[DFT-r2SCAN] PdAuZn [I4mm]: lowest optical phonon at the zone centre (negative if imaginary) = 91.15 cm⁻¹
[DFT-r2SCAN] double perovskite WFeBa2O6 [Fm-3m, #225]: density of states within about 0.2 eV of the Fermi level = 0.219 states/eV per atom, spin polarisation near the Fermi level = -100 %, largest spin moment on one atom = 3.761 μB [measured: WFeBa2O6 (I4/m): ordered moment 3.49 μB (for Fe, 10 K, neutron powder diffraction)]